DFT results

We ran rev-vdW-DF2 on tetragonal SnPdBaSi2 (I4mm) and found that its volume per atom is 23.0 Å3/atom. When BaZrO3 (R-3) is calculated with vdW-DF3-opt1, the volume per atom is 16.1 Å3/atom. In the lab, BaZrO3 (Pm-3m) shows a volume of 14.73 Å³/atom (diffraction). We ran DFT-r2SCAN on monoclinic Au6Sb3Te2Se (Cm) and found that its volume per atom is 23.4 Å3/atom. We ran DFT-PBEsol on Ti2N (R-3m) and found that its volume per atom is 12.2 Å3/atom. As measured, Ti2N (I41/amd) has a volume of 12.58 Å³/atom (diffraction). We ran DFT (LDA) on CsCl-type AlMo and found that its volume per atom is 14.6 Å3/atom. We ran DFT (LDA) on monoclinic ordered Rb0.5Cs0.25K0.25AgTe (C2/m) and found that its volume per atom is 31.9 Å3/atom. We ran vdW-DF2 on LaTlS2 (R3m) and found that its volume per atom is 32.0 Å3/atom. We ran HISS on rhombohedral W3Nb5 (R32) and found that its volume per atom is 17.4 Å3/atom.